With vdW-DF2, we obtain for the sodium potassium iodide NaK2I3 (P-3m1) a B_0 of 14 GPa.

Calculations on intermetallic TiAuZn2 (P4/mmm) with RPA@r²SCAN yield an enthalpy of formation of -0.23 eV atom⁻¹.

When Ga2Te5 (I4/m) is measured, the smallest direct gap is 1.36 eV (film, optical absorption corrected for scattering). Calculations on digallium pentatelluride (Ga2Te5) (I4/m) ([001], [110] shear strain component = +1.2%) with DD-PBE0+SOC yield a calculated E_g^dir of 1.387 eV.

Calculations on Hg5PbSe2Te4 (Cm) (at 2 GPa) with r2SCAN meta-GGA yield a unit-cell edge length a of 14.46 angstrom, a lattice parameter b of 4.550 angstrom, a lattice parameter c of 13.10 angstrom, a volumetric mass density of 7.827 g/cc, a ⟨d_NN⟩ of 2.721 angstrom and a ⟨d_NN⟩ (Pb site, 4-fold coordination) of 2.991 angstrom.